Computed values

HSE06@PBE predicts that a neutral Te vacancy defect (site 5 of 6) in triclinic Cd1 Te6 Zn5 (space group #1) (simulation box of 24 atoms) has a calculated widest gap near the Fermi level of 1.764 eV and a calculated gap between filled and empty levels of 1.764 eV.
GGA-PBEsol predicts that a (100) film of CoNiCu (about 12 Å thick ({0001} on the underlying hexagonal axes)) has a density of states within about 0.2 eV of the Fermi level of 1.127 states/eV per atom, a spin polarisation near the Fermi level of -68.15 % and a largest spin moment on one atom of 1.718 μB.
GGA-PBEsol predicts that tetragonal ordered Mg0.5Cd0.25Zn0.25O(110) surface (space group #99) (11.0 Å slab) has an electron affinity of 3.61 eV.
GGA-PBE gives rhombohedral Al2 Au1 Co1 Tl2(11-20) surface (space group #166) (8.4 Å slab) a calculated band gap of 0.00 eV.
GGA-PBE gives monoclinic Ge1 N2 O1 Si1 (space group #8) a calculated widest gap near the Fermi level of 3.405 eV and a calculated gap between filled and empty levels of 3.405 eV.
GGA-PBE predicts that the (110) surface of RuRhAl2 (space group P4/mmm) (6.3 Å film) (remark: doubtful: it includes the strain energy of another functional's geometry) has a surface energy of 2.15 J/m².
GGA-PBE gives alpha′-Ga2S3 (space group #9) a calculated band gap of 1.58 eV. Experimentally, it has a band gap of 3.05 eV (monoclinic, single crystal, 300 K, thermoreflectance).
PET-MAD-S 1.6 (machine-learned potential) predicts that trigonal Al5 Ga1 N6(10-10) surface (space group #157) (4.7 Å slab) has a surface energy of 2.54 J/m².
rSCAN predicts that a 2D form of Ga1 In5 Se3 Te3 has an ionization energy of 5.88 eV.
r²SCAN predicts that monoclinic O4 Ta1 Y1 (space group #12) (remark: doubtful: it includes the strain energy of another functional's geometry) has a formation energy of -3.50 eV per atom. Experiment gives O4 Ta1 Y1 (M' monoclinic, P2/c) a formation enthalpy of -2067 kJ/mol (powder, 298 K, oxide melt solution calorimetry with literature oxide enthalpies).
revPBE gives a (110) film of GaAs (about 8 Å thick) an electron affinity of 3.59 eV.
GGA-PBEsol predicts that C54 TiGe2 has a volume of 15.5 Å³ per atom. In experiments on TiGe2 (Fddd), the volume is 15.97 Å³/atom (diffraction).
PBE+D3(BJ) gives rhombohedral Bi1 Sb1 Te3 (space group #160) a volume of 32.5 Å³ per atom.
PET-OMat-S+D3(BJ) (machine-learned potential) predicts that monoclinic N5 Sc4 Y1(100) surface (space group #12) (4.6 Å slab) has a surface energy of 3.47 J/m².
EAM (force field) predicts that 4H-Ag has a volume of 17.1 Å³ per atom. As measured, it has a volume of 18.04 Å³/atom (diffraction).
WC gives a thin film exposing the (11-20) face of Bi1 K1 S2 (≈10 Å thick, K → Rb substitution at the outermost K sites) an ionization energy of 3.99 eV.
r²SCAN predicts that t-ZrO2(100) surface (9.0 Å slab) (remark: doubtful: it includes the strain energy of another functional's geometry) has a surface energy of 1.62 J/m². In experiments on ZrO2 (tetragonal, P42/nmc), the mean surface energy is 0.9 J/m² (powder, nanostructure, surface enthalpy, nanocrystalline, area from XRD crystallite size, oxide melt solution calorimetry).
SevenNet-l3i5 (machine-learned potential) gives rhombohedral B3 Ba3 F3 Mg2 O9 Zn1 (space group #146) a bulk modulus of 79 GPa.
PET-OMat-S (machine-learned potential) predicts that Al substituting for Si in cubic Ir7 Sc4 Si6 (space group #229) (site fraction 1/12) has a substitution energy of 0.44 eV.
GGA-PBEsol predicts that L12 MnNi3(111) surface (space group #221) (8.1 Å slab) has a magnetic moment of 1.27 μB per atom.
MACE-MPA-0 (machine-learned potential) gives a neutral Zr-on-Ti antisite defect (site 1 of 2) in monoclinic ordered Zr0.4Ti0.6N (space group #12) (30-atom cell, μ_i = μ_i(pure element)) a formation energy of 0.19 eV.
PET-OMat-S (machine-learned potential) predicts that rhombohedral Fe6 Ge1 Li1 Si3 (space group #160) has a formation energy of -0.29 eV per atom.
GGA-PBEsol predicts that rhombohedral Si2 Sr1(11-20) surface (space group #166) (7.8 Å slab) has a mean distance to the nearest neighbour of 2.565 Å, a distance between the film's outermost nuclei of 6.171 Å and a shortest distance between two atoms of 2.305 Å.
GGA-PBEsol gives monoclinic ordered SnS1.25Se0.75 (space group #8) a calculated band gap of 0.44 eV. Experiment gives SnS1.25Se0.75 (alloy, P-3m1) an optical gap of 1.71 eV (300 K, piezoreflectance).